Simulation summary

## TaWCo3Ni3 [Amm2]
DFT (PBEsol) results
volume: 11.5 Å³/atom

## Zn2Cd2S3Se [Pmm2, orthorhombic]
DFT (PBEsol) results
volume: 22.7 Å³/atom

## SrNiSe2 (strontium nickel selenide) [Cmcm, orthorhombic]
DFT (PBEsol) results
volume: 23.5 Å³/atom

## SrAsO3 [C2/m, monoclinic]
DFT (PBEsol) results
volume: 12.2 Å³/atom

## Y2InGaAl3N7 [Cm, monoclinic]
HSE06 hybrid DFT results
volume: 13.1 Å³/atom

## Zn2OSe [I-42d]
SevenNet-l3i5 (machine-learned potential) results
volume: 17.3 Å³/atom

## Mn-Co compound MnCo4 [P-1, triclinic]
DFT (PBEsol) results
volume: 10.8 Å³/atom

## NbS2 (niobium sulfide) [Cmcm, orthorhombic]
rev-vdW-DF2 results
volume: 18.8 Å³/atom

## Pd-Au-Zn compound Pd3AuZn4 [P4/mmm, tetragonal]
DFT (PBEsol) results
volume: 14.1 Å³/atom

## rock-salt LaAs
MS-PBEl results
volume: 29.7 Å³/atom
experiment: volume 28.72 Å³/atom (diffraction)

## CaBi2O6 (calcium bismuth oxide) [P-31m, trigonal]
HSE06 hybrid DFT results
volume: 14.8 Å³/atom

## PdGaO2 (palladium gallium oxide) [R-3m, rhombohedral]
SevenNet-0 (machine-learned potential) results
volume: 11.7 Å³/atom